Calculations on the (100) surface of Hf4ZrN5 in I4/m with DFT (r2SCAN) yield a work function of 2.4 eV.

Calculations on Zr4N in Cmce with DFT (r2SCAN) yield a phonon-limited resistivity at 300 K along the best direction in r2SCAN, with any correction for spin-orbit coupling of 47.93 μΩ cm.

With G0W0 from r2SCAN (with r2SCAN's spin-orbit coupling added), we obtain for ScInTe3 in Cmc21 a calculated excess of the least direct gap over the band gap by G0W0 with spin-orbit coupling of 0.10 eV.

With anisotropic Eliashberg theory in r2SCAN, we obtain for CaN₃Ti₂ in Immm, orthorhombic a superconducting temperature by anisotropic Eliashberg theory in r2SCAN of 1.9 K.

With DFT (r2SCAN), we obtain for Ru₂ScZr in Fm3̄m, cubic a product of λ and the phonons' mean square energy in r2SCAN, with any correction for spin-orbit coupling of 67 meV² and a logarithmic mean energy of the phonons that couple of 18.8 meV.

With DFT (r2SCAN), we obtain for CaPb₃(221) in Pm3̄m, cubic a surface energy of 0.5 J/m².

With AMSET without the carriers' screening of phonons (r2SCAN's bands fitted to HSE06's, with spin-orbit coupling), we obtain for Mg₂SSe in P4̄m2, tetragonal a share of polar phonons in the pure crystal's scattering of electrons at 600 K of 96 %, a ratio of the best axis's peak power factor with electrons at 600 K by AMSET to the worst axis's at that doping of 1.1, a peak power factor with electrons at 600 K by AMSET along the best axis of 3.0 μW/(cm K²), a conductivity with 10¹⁹ electrons per cm³ at 600 K by AMSET of 52 S/cm and a mobility with 10¹⁹ electrons per cm³ at 600 K by AMSET of 32 cm²/(V s).

Calculations on Lu₃O₁₂Sb₅ in I4̄3m, cubic (temperature: 300, grain: 20) with DFT-PBEsol yield a lattice thermal conductivity in its best direction at 300 K by the Boltzmann equation in PBEsol of 1.22 W/(m K), a mean lattice thermal conductivity with one isotope of each element at 300 K by the Boltzmann equation in PBEsol of 1.26 W/(m K), a share of the heat-carrying phonons' scattering that is by four-phonon collisions at 300 K by the Boltzmann equation in PBEsol of 13.6 %, a free path beyond which half of the heat is carried at 300 K by the Boltzmann equation in PBEsol of 21.0 nm, a lattice thermal conductivity along a at 300 K by the Boltzmann equation in PBEsol of 1.22 W/(m K) and a lattice thermal conductivity along b at 300 K by the Boltzmann equation in PBEsol of 1.22 W/(m K).

Calculations on SbSn₅Te₄ in I4/mmm, tetragonal with optB86b-vdW yield a density of 6.48 g/cm³, an energy above competing phases of 18 meV/atom and a states at Fermi level of 0.26 per eV per atom.

Experiment gives Cu3Fe4LaO12 (Im-3) an ordered moment of 4.03 μB (for Fe, 50 K, neutron powder diffraction). With DFT (r2SCAN), we obtain for A-site-ordered perovskite Cu₃Fe₄LaO₁₂ a largest atomic moment of 3.37 μB, a magnetisation of 0.82 T, a size of the spin polarisation at Fermi level of 93 % and a lead of parallel spins over the best other order of 19 meV per magnetic atom.

With DFT (r2SCAN), we obtain for stannite-type CuInS₄Zn₂ a formation energy of -0.8 eV per atom.

With DFT (r2SCAN), we obtain for GePdZr in Pnma, orthorhombic a formation energy of -0.9 eV per atom.

Calculations on Cu₂S₂SeSn in Cmc2₁, orthorhombic with hybrid DFT (HSE06) yield a volume of 21 Å³ per atom.

Calculations on O₆PdSrTe in P312, trigonal with DFT (r2SCAN) yield a shear modulus of 48 GPa and a Young's modulus of 126 GPa.

Calculations on Ga₂S₄Sc in R3̄m, rhombohedral with isotropic Eliashberg theory in r2SCAN yield a superconducting temperature by isotropic Eliashberg theory in r2SCAN of 2.1 K.

Calculations on BeHgSe₂ in I4̄2d, tetragonal with DFT (r2SCAN) yield a Debye mean of the sound speeds of 2.30 km/s, a highest sound speed in any direction of 4.14 km/s, a lowest sound speed in any direction of 1.65 km/s, an acoustic impedance of a polycrystal of 26.5 MRayl and a least lattice thermal conductivity at 300 K by Cahill's model of 0.54 W/(m K).

With r2SCAN+U, we obtain for Cu11V6O26 in P-1 (remark: without scattering by spins) a lattice thermal conductivity along a at 300 K by the Boltzmann equation in r2SCAN+U of 2.08 W/(m K), a lattice thermal conductivity along b at 300 K by the Boltzmann equation in r2SCAN+U of 1.62 W/(m K), a lattice thermal conductivity along c at 300 K by the Boltzmann equation in r2SCAN+U of 2.63 W/(m K), a lattice thermal conductivity in its best direction at 300 K by the Boltzmann equation in r2SCAN+U of 2.71 W/(m K) and a mean lattice thermal conductivity with one isotope of each element at 300 K by the Boltzmann equation in r2SCAN+U of 2.07 W/(m K).

Experiment gives BN (F-43m) an electronic permittivity of 4.5 (cubic, 300 K). Calculations on BN in F-43m with DFT (r2SCAN) yield an electronic permittivity of 4.46, a lowest optical vibration at Γ of 1041 cm⁻¹ and a highest vibration at Γ, with the longitudinal shift of 1299 cm⁻¹.

With DFT (r2SCAN), we obtain for RuPt3 in P4/nmm a spin polarisation of the current, negative for the minority spin of 0.00 %, a lowest plasma frequency of any direction of 4.82 eV, a highest plasma frequency of any direction of 7.64 eV, a resistivity times mean free path of 5.5 10⁻¹⁶ Ω m², a resistivity times mean free path, along the best axis of 4.5 10⁻¹⁶ Ω m² and a resistivity times mean free path, along the worst axis of 10.1 10⁻¹⁶ Ω m².

Calculations on Bi14MoO24 in P1 (gap: HSE06, wavelength: 589, thickness: 500) with an independent-particle absorption spectrum (r2SCAN, shifted to HSE06's gap) yield a calculated height of the onset of absorption above the band gap of 0.16 eV, a refractive index at 589 nm of 2.34 and a birefringence at 589 nm of 0.013.

Calculations on Pd8In2Po in P4/mmm with DFT (r2SCAN) yield a formation energy of -0.4 eV per atom.

With DFT (r2SCAN), we obtain for Cd₃S₄Zn in I4̄2m, tetragonal (carriers: holes, per-atom: 0.05) a superconducting temperature with 0.05 holes per atom in r2SCAN of 0.0 K, a superconducting temperature by anisotropic theory with 0.05 holes per atom in r2SCAN of 0.0 K, an electron-phonon coupling λ with 0.05 holes per atom in r2SCAN of 0.122 and a logarithmic mean energy of the phonons that couple with 0.05 holes per atom in r2SCAN of 9.9 meV.

Measurements on CEr2N6Si4 (P21/c) find a bulk modulus of 163 GPa (nitridocarbidosilicate, powder, high-pressure experiment). With DFT (r2SCAN), we obtain for CEr₂N₆Si₄ in P2₁/c, monoclinic a bulk modulus of 182 GPa.

With HSE06 with spin-orbit coupling, we obtain for defect chalcopyrite cadmium indium selenide an excess of the least direct gap over the band gap by HSE06 with spin-orbit coupling of 0.00 eV and a narrowing of HSE06's band gap by spin-orbit coupling of 0.15 eV.